{"formula": "wurtzite CdS", "sg": "P63mc", "case": "Mg substituting for Cd, 1 in 18", "xc": "DFT-PBE", "theoretical largest eigenvalue gap in the neighborhood of the Fermi level [eV]": 1.283, "theoretical E_gap (HOMO-LUMO) [eV]": 1.283, "experiment": "undoped CdS (wurtzite, P63mc): band gap 2.45 eV (direct)"}
{"formula": "wurtzite zinc monosulfide", "case": "P substitutional on S (P_S), substitution level 1/18", "xc": "DFT-PBEsol", "theoretical largest eigenvalue gap in the neighborhood of the Fermi level [eV]": 1.961, "theoretical E_gap (HOMO-LUMO) [eV]": 0.000, "experiment": "undoped ZnS (2H, P63mc): band gap 3.91 eV (2 K, gap at Gamma)"}
{"formula": "WMoSe₂Te₂", "sg": "P3m1", "case": "neutral antisite Mo on the Te sublattice (Mo_Te) (next to 3 W), 24-atom supercell", "xc": "hybrid DFT (HSE06)", "theoretical largest eigenvalue gap in the neighborhood of the Fermi level [eV]": 0.448, "theoretical E_gap (HOMO-LUMO) [eV]": 0.448, "total magnetic moment per cell [μB]": 2, "max. atomic spin moment ms [μB]": 1.669}
{"formula": "MgCdZnS₃", "sg": "P3m1", "case": "neutral antisite Mg on the Zn sublattice (Mg_Zn), 24-atom supercell", "xc": "HSE06@PBE", "remark": "doubtful", "theoretical largest eigenvalue gap in the neighborhood of the Fermi level [eV]": 2.935}
{"formula": "lithium chloride", "sg": "Immm", "case": "biaxially strained by +1.5% in the (110) plane", "xc": "hybrid DFT (HSE06)", "theoretical largest eigenvalue gap in the neighborhood of the Fermi level [eV]": 7.794, "theoretical E_gap (HOMO-LUMO) [eV]": 7.794, "experiment": "unstrained LiCl (Fm-3m): optical gap 8.6 eV (lowest absorption peak)"}
{"formula": "In₃Ga₂P₃As₂", "sg": "Cm", "xc": "hybrid DFT (HSE06)", "theoretical largest eigenvalue gap in the neighborhood of the Fermi level [eV]": 0.665, "theoretical E_gap (HOMO-LUMO) [eV]": 0.665}
{"formula": "ordered Si₀.₈₇₅Ge₀.₁₂₅", "sg": "P-43m", "xc": "DFT (r2SCAN)", "theoretical largest eigenvalue gap in the neighborhood of the Fermi level [eV]": 0.602, "theoretical E_gap (HOMO-LUMO) [eV]": 0.602}
{"formula": "InGaAl₂O₆", "sg": "R3", "case": "N substitutional on O (N_O) (3-fold site), dopant: N, 16.7%", "xc": "HSE06@PBE", "remark": "doubtful", "theoretical largest eigenvalue gap in the neighborhood of the Fermi level [eV]": 1.989}
{"formula": "Mg₂HgSeTe₂", "sg": "I-4m2", "xc": "mBJ", "theoretical largest eigenvalue gap in the neighborhood of the Fermi level [eV]": 1.642, "theoretical E_gap (HOMO-LUMO) [eV]": 1.642}
{"formula": "ordered Hf₀.₅Zr₀.₅O₂", "sg": "Pc", "case": "neutral antisite Hf on the Zr sublattice (Hf_Zr), 24-atom supercell", "xc": "PBE0@PBE", "theoretical largest eigenvalue gap in the neighborhood of the Fermi level [eV]": 6.824, "theoretical E_gap (HOMO-LUMO) [eV]": 6.824}
{"formula": "germanium(II) selenide", "case": "two-dimensional structure", "xc": "RPBE", "theoretical largest eigenvalue gap in the neighborhood of the Fermi level [eV]": 1.147, "theoretical E_gap (HOMO-LUMO) [eV]": 1.147}
{"formula": "silicon(IV) oxide", "sg": "P1", "case": "neutral O vacancy (V_O) (site 8 of 8), 24-atom supercell", "xc": "DFT (r2SCAN)", "theoretical largest eigenvalue gap in the neighborhood of the Fermi level [eV]": 5.441, "theoretical E_gap (HOMO-LUMO) [eV]": 5.441, "experiment": "undoped SiO2 (quartz, P3121): band gap 9.0 eV (approximate)"}
{"formula": "Al₅GeH₁₈", "sg": "C2", "case": "well-separated dopants", "xc": "r²SCAN0", "theoretical largest eigenvalue gap in the neighborhood of the Fermi level [eV]": 2.740, "theoretical E_gap (HOMO-LUMO) [eV]": 2.740}
{"formula": "La₂PbS₄", "sg": "I-42d", "xc": "DFT-PBE", "theoretical largest eigenvalue gap in the neighborhood of the Fermi level [eV]": 2.183, "theoretical E_gap (HOMO-LUMO) [eV]": 2.183}
{"formula": "Ga₂S₂Te", "sg": "I4₁md", "xc": "DFT (r2SCAN)", "theoretical largest eigenvalue gap in the neighborhood of the Fermi level [eV]": 2.393, "theoretical E_gap (HOMO-LUMO) [eV]": 2.393}
{"formula": "ordered W₀.₅Mo₀.₅S₂", "sg": "P-6m2", "case": "neutral antisite Mo on the W sublattice (Mo_W), 24-atom supercell", "xc": "GFN1-xTB (tight binding)", "remark": "doubtful: it relaxed to a cell whose proportions differ from the given one's by over 8%", "theoretical largest eigenvalue gap in the neighborhood of the Fermi level [eV]": 1.057, "theoretical E_gap (HOMO-LUMO) [eV]": 1.057, "experiment": "undoped W0.5Mo0.5S2 (alloy, P63/mmc): band gap 1.4 eV (photoluminescence at ambient conditions)"}
{"formula": "InAl₂As₂Sb", "sg": "Imm2", "case": "Ga substitutional on Al (Ga_Al) (next to 4 As), substitution level 1/10", "xc": "DFT (r2SCAN)", "theoretical largest eigenvalue gap in the neighborhood of the Fermi level [eV]": 0.837, "theoretical E_gap (HOMO-LUMO) [eV]": 0.837}
{"formula": "BiTeI", "case": "Si substituting for Bi in a sheet, under +0.75% of biaxial strain in its plane, 8.33% Si", "xc": "DFT-PBE", "theoretical largest eigenvalue gap in the neighborhood of the Fermi level [eV]": 0.550, "theoretical E_gap (HOMO-LUMO) [eV]": 0.313}
{"formula": "YGa₂N₃", "sg": "P3m1", "case": "neutral Ga vacancy (V_Ga) (site 1 of 2), 24-atom supercell", "xc": "hybrid DFT (HSE06)", "remark": "doubtful", "theoretical largest eigenvalue gap in the neighborhood of the Fermi level [eV]": 1.259}
{"formula": "Mg₂OsH₆", "sg": "Fm-3m", "case": "Li substitutional on Mg (Li_Mg), substitution level 1/16", "xc": "DFT-PBEsol", "theoretical largest eigenvalue gap in the neighborhood of the Fermi level [eV]": 3.166, "theoretical E_gap (HOMO-LUMO) [eV]": 0.000}
{"formula": "Mo₄S₆SeTe", "sg": "P3m1", "case": "Cl substitutional on S (Cl_S) (site 5 of 6), substitution level 1/18", "xc": "DFT (LDA)", "theoretical largest eigenvalue gap in the neighborhood of the Fermi level [eV]": 0.324, "theoretical E_gap (HOMO-LUMO) [eV]": 0.000}
{"formula": "scotlandite (lead sulphite)", "case": "neutral O vacancy (V_O) (site 1 of 2), 40-atom supercell", "xc": "PBE0@PBE", "theoretical largest eigenvalue gap in the neighborhood of the Fermi level [eV]": 4.033, "theoretical E_gap (HOMO-LUMO) [eV]": 4.033}
{"formula": "moly disulfide", "case": "two-dimensional structure", "xc": "DFT-PBE", "theoretical largest eigenvalue gap in the neighborhood of the Fermi level [eV]": 1.658, "theoretical E_gap (HOMO-LUMO) [eV]": 1.658}
{"formula": "Sc₂GaAlO₆", "sg": "R3", "case": "Sn substitutional on Ga (Sn_Ga), substitution level 1/4", "xc": "DFT (r2SCAN)", "theoretical largest eigenvalue gap in the neighborhood of the Fermi level [eV]": 3.494, "theoretical E_gap (HOMO-LUMO) [eV]": 0.595}